Simulation summary

[PET-OMAD-S (machine-learned potential)] Ag2 Mo1 Ru4 W1 [Amm2]: average volume per atom = 14.5 Å³/atom
[PBEsol] Hf4 Mn1 [I4/m], using the Ta4Mn cell parameters: softest optical mode frequency at q = 0 (negative if unstable) = 61.87 cm^-1
[PBEsol] Al1 Pt2 Sb1 Zr2 [I-42d] (remark: doubtful): electron band mass = 0.88 m_e
[PET-OMAD-S (machine-learned potential)] VW2C2N [Amm2] (remark: without LO-TO splitting): highest optical phonon frequency at Γ = 692 cm^-1
[PET-OMat-S (machine-learned potential)] Ga1 In1 S2 [R3m]: softest optical mode frequency at q = 0 (negative if unstable) = 49.09 cm^-1
[MS2] Al1 Cu1 Nb1 Pt1 [F-43m]: density of states within about 0.2 eV of the Fermi energy = 0.558 states/eV per atom, average Fermi velocity = 4.148 10⁵ m/s
[BLYP] Ag3 Ta1 Ti4 [P4/mmm]: theoretical energy band gap = 0.00 eV
[PBEsol] Al2 P1 Sb1 [P3m1], 2 GPa: theoretical E_g (direct) = 0.326 eV
[LDA+U] MgLa2SiO6 [R-3]: softest optical mode frequency at q = 0 (negative if unstable) = 37.41 cm^-1, mean clamped-ion dielectric constant = 4.728, long-wavelength index of refraction (isotropic average) = 2.174, birefringence Δn (n_e − n_o) = -0.019
[r2SCAN+D3(BJ)] NbS2 [P63/mmc], on the lattice of NbSe2: density of states within about 0.4 eV of the Fermi energy = 0.644 states/eV per atom
[PBEsol] Ag2 Sb1 Sn1 [R-3m]: softest optical mode frequency at q = 0 (negative if unstable) = 54.46 cm^-1
[HSE06] Nb2 O7 Sc2 [C2/m]: Hill-averaged shear modulus G_H = 56.60 GPa, polycrystalline Young's modulus (Hill) = 150.8 GPa, largest normal-mode wavenumber at the simulation cell's Brillouin-zone center = 802.6 cm^-1, Poisson's ratio (Hill) = 0.332, polycrystalline longitudinal sound velocity = 7.236 km s⁻¹, transverse sound velocity v_t of the polycrystalline aggregate = 3.631 km s⁻¹
[HSE06] Cu1 Ge1 Sb1 [P213] (remark: doubtful): density of states within about 0.4 eV of the Fermi energy = 0.363 states/eV per atom
[HSE06] HfZrSb [C2/c]: density of states within about 0.4 eV of the Fermi energy = 0.492 states/eV per atom, formation energy referenced to the I4/mmm phases of Zr2Sb and Hf2Sb = -3.563 meV atom⁻¹
[HSE06] Cu2NiSiS4 [I-42m] (remark: not the ground state): theoretical energy band gap = 0.00 eV
[HSE06] Cu1 Hf2 Mo1 [P4/mmm]: density of states within about 0.2 eV of the Fermi energy = 0.683 states/eV per atom, average Fermi velocity = 4.863 10⁵ m/s
[r2SCAN+rVV10] As1 Nb1 P1 Ta1 [Cm]: ΔE_f = -0.91 eV atom⁻¹
[r2SCAN] Al1 In3 P4 [I-42m], -1.6% biaxial strain parallel to (100): theoretical energy band gap = 1.70 eV; vs measured: Al1 In3 P4 (alloy, P63mc): band gap = 2.05 eV (nanostructure, 300 K, cathodoluminescence)
[WC] Br2 Ca1 Zn1 [R-3m]: electron band mass = 0.82 m_e
[r2SCAN] Ge1 Si3 [Cmcm], -1.5% biaxial strain parallel to (001): average volume per atom = 20.2 Å³/atom
[r2SCAN] B3 O6 Sb1 [C2]: theoretical energy band gap = 4.42 eV
[HSE06] Pb4 S1 Sr2 Te5 [C2/m]: ΔE_f = -0.97 eV atom⁻¹
[HSE03] Al1 Ni1 Ru1 Ti1 [F-43m], using the TiFeNiAl cell parameters: total magnetic moment per atom = 0.25 μB per atom
[PET-OMAD-S (machine-learned potential)] Cd1 Mg1 Pt1 Sb1 [F-43m] (remark: doubtful: the cell is unstable against strain in DFT): elastic constant C11 = 65.81 GPa, elastic constant C12 = 100.6 GPa, elastic constant C44 = -55.02 GPa
[r2SCAN+SOC] Ti3Ga5 [Pmmm]: ΔE_f = -0.49 eV atom⁻¹
[PBEsol] Pt2 Sn1 Y2 [Immm]: average volume per atom = 21.4 Å³/atom
[LC-ωPBE] Cl1 In1 O3 Sr2 [P4/nmm]: theoretical E_g (direct) = 10.00 eV
[r2SCAN] Cr1 Pb2 [P6222] (remark: not the ground state): ΔE_f = 0.33 eV atom⁻¹
[DD-PBE0] Li4CuNF2 [Immm]: theoretical E_g (direct) = 3.263 eV
[SCAN+rVV10] Pb5 Sn1 Te6 [C2/m]: theoretical energy band gap = 0.56 eV
[PET-OMat-S (machine-learned potential)] B2 RuZr [Pm-3m]: average volume per atom = 17.5 Å³/atom; vs measured: volume = 17.21 Å³/atom (diffraction)
[r2SCAN] H1 Ni1 Rb1 [Cmcm]: ΔE_f = 0.10 eV atom⁻¹